Computed values

Al3BN2P2 in P-4m2 by DFT-PBEsol (remark: doubtful: the gap is so narrow that the bands may be inverted) => m_e* 0.37 m₀
LiZn2GaMg in I-4m2 by HISS (remark: without LO-TO splitting) => highest-frequency Γ mode without LO–TO splitting 270 cm^-1
trigonal Mg3Zn5S5Se3 in P3m1 by PET-OMat-S+D3(BJ) (machine-learned potential) => cell volume per atom 21.7 A^3/atom
trigonal Mg2Pb4Se5Te in P3m1 by DFT-HSE06 => m_e* 0.47 m₀
rhombohedral Y2VCu3 in R-3m by DFT-HSE06 => magnetic moment per atom 0.70 μ_B/atom
cubic Ta2RuRh in Fm-3m by MS-PBEl => N(E) within ~0.2 eV of E_F 1.412 states/eV per atom, Fermi velocity averaged over the Fermi surface 3.266 10⁵ m/s
cubic Ga4PAs3 in P-43m by LC-ωPBE => calculated bandgap energy 6.01 eV; vs observed: Ga4PAs3 (alloy, F-43m): band gap 1.72 eV (film, photoluminescence)
BaCu2Al in P63/mmc by DFT-PBEsol => lowest optical phonon frequency at Γ (imaginary shown as negative) 31.90 cm^-1, phonon-induced electrical resistivity parallel to the basal plane at 300 K 16.07 micro-ohm cm, phonon-limited electrical resistivity ρ_c at 300 K 88.11 micro-ohm cm, electron-phonon coupling strength λ 0.412, electronic MFP λ_e (T = 300 K) 6.666 nm